Calculated properties

formula	space group	functional	remark	result	experiment
SnSiO4	I41/amd	DFT (r2SCAN)	-	bulk modulus 225 GPa	-
SbSeTeTl	No. 6	hybrid DFT (HSE06)	-	calculated least direct gap 0.74 eV	-
LiNiCoO4	Imma	r²SCAN+U	-	formation energy -1.35 eV per atom	-
ordered LiBa<sub>0.5</sub>Sr<sub>0.5</sub>H<sub>3</sub>	No. 123	DFT (r2SCAN)	-	calculated band gap 2.58 eV	-
KNO<sub>3</sub>	No. 56	DFT (PBE)	-	density 2.18 g/cm³; energy above competing phases 23 meV/atom; cohesive energy 4.09 eV/atom	KNO3 (Pnma): cohesive energy = 3.7396 eV per atom (298 K); KNO3 (α, Pnma): density = 2.11 g/cm³ (289 K)
FeLiO<sub>2</sub>	No. 187	r²SCAN+U	-	magnetic moment 0.00 μB per atom	-
F<sub>8</sub>O<sub>2</sub>Te<sub>2</sub>	No. 2	r²SCAN+D4	-	calculated band gap 4.11 eV	-
VCrH4	R-3m	DFT (r2SCAN)	-	largest atomic moment 2.46 μB; magnetisation 0.00 T; size of the spin polarisation at Fermi level 0.0 %; lead of parallel spins over the best other order -86 meV per magnetic atom	-
Mg<sub>2</sub>PmZn<sub>4</sub>	No. 139	DFT (r2SCAN)	-	volume 18.6 Å³ per atom	-
Sr2La2Cu3O10	I4/mmm	DFT (r2SCAN)	-	magnetic moment 0.00 μB per atom	-
Mn<sub>3</sub>Na<sub>5</sub>O<sub>8</sub>	No. 5	r²SCAN+U	the magnetic order is undecided	largest atomic moment 3.10 μB; magnetisation 0.00 T; lead of parallel spins over the best other order -1 meV per magnetic atom	-
CsNa5As2	P3m1	r²SCAN+rVV10	-	volume 29.9 Å³ per atom	-
Ag<sub>2</sub>CaO<sub>4</sub>Zr	No. 12	DFT (PBE)	-	volume 15.9 Å³ per atom	-
PSTh	No. 129	r²SCAN+rVV10	-	formation energy -1.79 eV per atom	-
Cu<sub>3</sub>NaS<sub>4</sub>Zr	No. 215	r²SCAN+rVV10	-	density 3.85 g/cm³; energy above competing phases 138 meV/atom; cohesive energy 4.42 eV/atom	-
ZnFeI2F2	I4122	r²SCAN+U	-	largest atomic moment 3.35 μB; magnetisation 0.00 T; lead of parallel spins over the best other order -9 meV per magnetic atom	-
TmAu	Cmcm	DFT (PBE)	-	density 13.15 g/cm³; energy above competing phases -87 meV/atom; states at Fermi level 0.71 per eV per atom	-
Ca2Ir2In	C2/c	DFT (r2SCAN)	-	formation energy -0.53 eV per atom	-
Br<sub>2</sub>N<sub>2</sub>Se<sub>2</sub>Zr<sub>3</sub>	No. 164	DFT (r2SCAN)	-	electronic permittivity by r2SCAN 7.77	-
Sr2La2Cr3MoO12	C2/m	DFT (r2SCAN)	-	largest atomic moment 2.30 μB; magnetisation 0.10 T; lead of parallel spins over the best other order -70 meV per magnetic atom	-
AgLi<sub>4</sub>Mn<sub>2</sub>Sb<sub>3</sub>	No. 44	DFT (r2SCAN)	-	density 4.90 g/cm³; cohesive energy 2.80 eV/atom	-
IRb	No. 140	DFT (PBE)	-	volume 72.8 Å³ per atom	IRb (Fm-3m): volume = 49.21 Å³/atom (diffraction)
Cs<sub>2</sub>NbTe<sub>4</sub>Tl	No. 70	r²SCAN+rVV10	-	density 4.88 g/cm³; energy above competing phases 50 meV/atom; cohesive energy 3.38 eV/atom	-
Cu<sub>2</sub>LaO<sub>6</sub>Ru	No. 12	the learned potential PET-MAD, at its own relaxed structure and not DFT's	-	volume in a learned potential, at its own relaxed structure 12.73 Å³ per atom; formation energy in a learned potential, at its own relaxed structures -1.461 eV per atom; energy above rivals in a learned potential, at its own relaxed structures 182 meV per atom	-
ErGePt	No. 62	DFT (PBE)	-	volume 19.3 Å³ per atom	-
BMoOs	No. 62	DFT (r2SCAN)	-	formation energy -0.10 eV per atom	-
AlF<sub>6</sub>LiSr	No. 216	an optimally tuned hybrid with spin-orbit coupling	-	calculated band gap 13.82 eV	AlF6LiSr (P-31c): optical gap = 10.4 eV (optical absorption edge)
Cu9Hg2S7	C2	DFT (r2SCAN)	-	magnetic moment 0.00 μB per atom	-
Bi<sub>2</sub>Ca	No. 65	a learned potential, on a structure that the potential relaxed and DFT didn't	-	volume by a learned potential, on a structure that it relaxed and DFT didn't 30.46 Å³ per atom; formation energy by a learned potential, on a structure that it relaxed and DFT didn't -0.591 eV per atom; energy above rivals by a learned potential, on a structure that it relaxed and DFT didn't 15 meV per atom	Bi2Ca (Cmcm): volume = 30.82 Å³/atom (diffraction)
Mn<sub>3</sub>O<sub>4</sub>	No. 63	DFT (r2SCAN)	-	formation energy -2.00 eV per atom	Mn3O4 (I41/amd): formation enthalpy = -1386.6 kJ/mol, or -2.053 eV/atom (298 K)
BCsSe<sub>3</sub>Sn	No. 146	r²SCAN+rVV10	-	volume 31.2 Å³ per atom	-
GeNi	No. 129	DFT (r2SCAN)	-	formation energy -0.14 eV per atom	-